First-principles data

Calculations on IO2F (space group No. 9) (under biaxial strain of +3% in the (010) plane, other dimensions fixed) with G0W0+BSE yield a lowest direct exciton binding energy of 0.902 eV, a lowest bright exciton energy of 3.335 eV and a n_BSE(589 nm) of 2.169. With AFQMC, we obtain for RbKNaF3 (space group No. 44) a cohesion energy of 3.729 eV per atom. With DFT (PBEsol), we obtain for RhPdZnAl (space group P4mm) (+3% uniaxial strain along [110]) an electronic density of states near the Fermi level (within about 0.2 eV) of 0.291 states/eV per atom, a mean magnitude of the group velocity on the Fermi surface of 6.175 10⁵ m/s, a strain energy of 8.488 meV atom⁻¹ and a uniaxial stress (tension positive) of 6.708 GPa. With PET-OMat-S (machine-learned potential), we obtain for ScRh2Cu (space group No. 123) (remark: without LO-TO splitting) an ω_max(Γ) of 233 cm^-1. With PET-OMAD-S (machine-learned potential), we obtain for In2Al3AsSb4 (space group No. 160) a formation energy from the elements of -0.11 eV per atom. Experimentally, unstrained ZrMo2O8 (Pmn21) has a volume of 17.87 Å³/atom (diffraction). With r²SCAN+D3(BJ)-ATM, we obtain for ZrMo2O8 (space group No. 31) (uniaxial [010] strain of +2%) an average volume per atom of 18.2 Å³ per atom. Calculations on SrAs2O6 (space group No. 162) with PET-OMat-S (machine-learned potential) yield a κl,avg (300 K) of 10.74 W/(m K), a κL (⊥ c, 300 K) of 13.10 W/(m K), a c-axis lattice thermal conductivity at 300 K of 6.017 W/(m K) and an isotropic average of the lattice thermal conductivity tensor at 300 K in the absence of isotopic disorder of 10.77 W/(m K). With BEEF-vdW, we obtain for Sn2SiGe (space group No. 44) (remark: doubtful: it includes the strain energy of another functional's geometry) a formation energy from the elements of 0.12 eV per atom.